{"compound": "rhombohedral ordered Zn₀.₅Cd₀.₅CO₃", "space_group": "R32, no. 155", "system": "2/2 superlattice", "method": "DFT (PBEsol)", "remark": "doubtful", "orientationally averaged effective hole mass (harmonic average) [mₑ]": 2.054}
{"compound": "trigonal Hg₂PbZnS₂Te₂", "space_group": "P3m1, no. 156", "system": "1/1 superlattice", "method": "B3PW91", "computed energy band gap [eV]": 0.99}
{"compound": "hexagonal VCsI₃", "space_group": "P6₃/mmc, no. 194", "method": "LDA+U", "largest local spin magnetic moment μ_spin [μ_B]": 2.711, "observed": "ordered moment 1.64 μB (for V, neutron diffraction)"}
{"compound": "FeCoNi", "space_group": "P3m1", "method": "MACE-MPA-0 (machine-learned potential)", "average volume per atom [A^3/atom]": 11.3}
{"compound": "Tl2O", "system": "sheet, two layers, parallel, Tl over O", "method": "HSE06@PBE", "computed Eg (direct) [eV]": 1.264}
{"compound": "orthorhombic Ti₄Si₂PbGe", "space_group": "Pmmm, no. 47", "system": "2/2 superlattice", "method": "PET-MAD-S 1.6 (machine-learned potential)", "remark": "doubtful: the cells may differ in a second way, such as a distortion that only some of them made, so their differences needn't come from the stated change", "formation energy per atom [eV/atom]": -0.29}
{"compound": "GeScSbSe₄", "system": "2D sheet, bilayer, 180° twist, Se on top of Se", "method": "PBE+D3(BJ)", "remark": "doubtful", "E_vac − EF [eV]": 4.87}
{"compound": "rhombohedral W₆MoTa", "space_group": "R3̄m, no. 166", "system": "1/1 superlattice", "method": "DFT (PBE)", "elastic constant C33 [GPa]": 464.2, "elastic constant C44 [GPa]": 147.9, "Hill-averaged Poisson ratio": 0.288, "longitudinal sound speed in the polycrystalline material [km s⁻¹]": 5.191, "vt (polycrystal) [km s⁻¹]": 2.833, "θD from elastic constants [K]": 371.0}
{"compound": "rhombohedral ordered In₀.₅Al₀.₂₅Ga₀.₂₅Sb", "space_group": "R3m, no. 160", "system": "1/1 superlattice", "method": "PET-OMat-S (machine-learned potential)", "elastic constant C44 [GPa]": 18.89, "Hill-averaged Poisson ratio": 0.281, "empirical Vickers hardness estimate [GPa]": 3.212, "longitudinal sound speed in the polycrystalline material [km s⁻¹]": 3.709, "vt (polycrystal) [km s⁻¹]": 2.048, "θD from elastic constants [K]": 211.2}
{"compound": "Zn2SeS", "space_group": "P3m1", "system": "4 + 4 superlattice", "method": "GLLB-SC", "orientationally averaged effective hole mass (harmonic average) [mₑ]": 0.427}
{"compound": "monoclinic NiCoPt₂Fe₂Mn₂", "space_group": "Pc, no. 7", "system": "2/2 superlattice", "method": "DFT-LDA", "near-EF spin polarization [%]": -2.56, "largest local spin magnetic moment μ_spin [μ_B]": 2.694}
{"compound": "monoclinic ordered Cd₀.₅Hg₀.₅Te", "space_group": "P2, no. 3", "system": "2/2 superlattice", "method": "DFT (PBE)", "remark": "doubtful: the gap is so narrow that the bands may be inverted", "orientationally averaged effective hole mass (harmonic average) [mₑ]": 0.506}